ordered In$_{0.2}$Ga$_{0.8}$P$_{0.8}$As$_{0.2}$ in R3m, #160
functional: DFT-HSE06
a: 3.955 Å
c-axis lattice parameter: 48.58 Å
ρ: 4.487 g/cm^3
nearest-neighbor distance averaged over all atoms: 2.392 Å
separation of the closest pair of atoms: 2.358 Å

TiIrPt in P6$_3$/mmc, #194
functional: DFT-HSE06
calculated E$_g$: 0.00 eV

Nd$_2$O$_2$S in P$\bar{3}$m1, #164
functional: DFT-PBEsol
cell volume per atom: 17.5 Å³/atom
experiment: volume = 18.31 Å³/atom (diffraction)

(11$\bar{2}$0) Hf$_2$InC surface in R3m, #160, 9.8 Å thick layer
functional: vdW-DF
near-Fermi-level density of states (DOS, window half-width ≈ 0.2 eV): 0.695 states/eV per atom

TaV5Rh2 in P-4m2, neutral Rh-on-V antisite (site 1 of 2), 32-atom cell, from the pure elements
functional: DFT-PBEsol
formation energy E$_f$: -0.17 eV

(10$\bar{1}$0) HfPtGe surface in P$\bar{6}$2m, #189, 17.4 Å thick layer
functional: r2SCAN+SOC
work function Φ: 3.57 eV

Ni2In3 in P-3m1, Na substituting for Ni, 1 in 12
functional: PBEsol+DMFT
largest long-lived d-shell local moment in the paramagnetic state: 0.042 μ_B
instantaneous d-shell moment (maximum over sites): 0.954 μ_B

Rh$_2$CoAl$_3$ in P4/mmm, #123, neutral Rh$_{\mathrm{Co}}$, 24-site supercell, all Δμ = 0 relative to the elemental phases
functional: PET-OMat-S (machine-learned potential)
formation energy E$_f$: -0.90 eV

(001) MoSi$_2$ surface in Pnma, #62, 12.5 Å thick layer
functional: DFT-r2SCAN
nearest-neighbor distance averaged over all atoms: 2.488 Å
distance between the top and bottom atomic planes of the slab: 11.06 Å
separation of the closest pair of atoms: 2.423 Å

GaSF in Pnnm, sheet, 1 layer
functional: DFT-r2SCAN
ionization potential (IP): 8.91 eV

(11$\bar{2}$0) ordered Rb$_{0.5}$K$_{1.5}$NaAs surface in P3m1, #156, 13.3 Å thick layer
functional: HISS
conduction band minimum below the vacuum level: 2.38 eV

MgSiPAs in Cc, #9
functional: SCAN
CBM effective mass: 0.35 mₑ

(100) Hf$_5$NbIn$_2$ surface in I4/mmm, #139, 10.8 Å thick layer
functional: DFT-r2SCAN
E$_{surf}$: 1.70 J/m^2

MnGaGe in P4/nmm
functional: PBEsol+DMFT
largest long-lived d-shell local moment in the paramagnetic state: 2.446 μ_B
instantaneous d-shell moment (maximum over sites): 2.925 μ_B

baryte-type CsMnO$_4$
functional: DFT-r2SCAN
cell volume per atom: 19.2 Å³/atom
experiment: volume = 19.32 Å³/atom (diffraction)

Cd7Se5Te2 in I-4m2, neutral Te vacancy, 28-atom cell
functional: r2SCAN+rVV10
calculated largest energy gap near the Fermi level: 1.004 eV
calculated E$_{LUMO}$ − E$_{HOMO}$: 1.004 eV

Pt$_3$NiAl$_5$ in P3m1, #156
functional: DFT-r2SCAN
near-Fermi-level density of states (DOS, window half-width ≈ 0.2 eV): 0.461 states/eV per atom

HfSeTe in C2/m, #12, ultrathin sheet, 3-layer stack
functional: DFT (LDA)
calculated E$_g$: 0.00 eV

(100) ordered Mg$_{0.2}$Hg$_{0.8}$S$_{0.2}$Te$_{0.8}$ surface in I$\bar{4}$m2, #119, 4.5 Å thick layer
functional: N12-SX
ionization potential (IP): 5.40 eV

(11$\bar{2}$0) K$_3$Cl$_2$I surface in P$\bar{3}$m1, #164, 4.6 Å thick layer
functional: DFT-PBEsol
ionization potential (IP): 5.55 eV

CaScAuTe$_3$ in P2$_1$/m, #11
functional: PET-MAD-S 1.6 (machine-learned potential)
remark: without LO-TO splitting
top zone-centre optical mode: 233 cm^-1

SrPdAu$_4$ in P$\bar{6}$m2, #187, neutral Pd$_{\mathrm{Au}}$ (8-fold site), 36-site supercell, all Δμ = 0 relative to the elemental phases
functional: DFT-HSE06
remark: doubtful: it includes the strain energy of another functional's geometry
formation energy E$_f$: -0.33 eV

Na$_4$LiRuO$_4$ in C2, #5
functional: DFT-PBEsol
E$_{form}$: -1.31 eV/atom

BiTeCl in P6$_3$mc, #186
functional: r2SCAN+D3(BJ)
harmonic average of the effective mass of holes over crystal directions: 0.799 mₑ

(001) Co$_4$InS$_8$ surface in F$\bar{4}$3m, #216, 9.6 Å thick layer
functional: DFT-PBEsol
nearest-neighbor distance averaged over all atoms: 2.198 Å
distance between the top and bottom atomic planes of the slab: 7.677 Å
separation of the closest pair of atoms: 2.109 Å

Au$_4$In in I4/m, #87
functional: r2SCAN+D3(BJ)
cell volume per atom: 17.9 Å³/atom

Ti4SnC2P in P-6m2, (11-20) surface, 6.3 Å film
functional: DFT-HSE06
near-Fermi-level density of states (DOS, window half-width ≈ 0.2 eV): 0.455 states/eV per atom

Sc$_2$SnO$_2$ in I4/mmm, #139
functional: DFT-r2SCAN
cell volume per atom: 17.1 Å³/atom

UAgCu4 in F-43m, Zr substituting for U, 1 in 4
functional: DFT-HSE06
remark: not the ground state; doubtful: the cells may be in different spin or electronic states, so their differences needn't come from the stated change
near-Fermi-level density of states (DOS, window half-width ≈ 0.4 eV): 0.371 states/eV per atom
spin polarization P close to the Fermi level: 3.12 %

Mn$_2$CrGeN in I4/mcm, #140
functional: PBEsol+DMFT
calculated E$_g$: 0.00 eV

CaP in P$\bar{6}$2m, #189, Te$_{\mathrm{P}}$ (site 1 of 2), on 1 of 18 sublattice sites
functional: DFT-HSE06
remark: doubtful: it includes the strain energy of another functional's geometry
ΔE$_{sub}$: 0.77 eV

LaCo$_2$Zn$_5$, (010)-oriented slab, with a thickness of about 7 Å, orientation given in the ordered crystal's own axes
functional: WC
work function Φ: 3.35 eV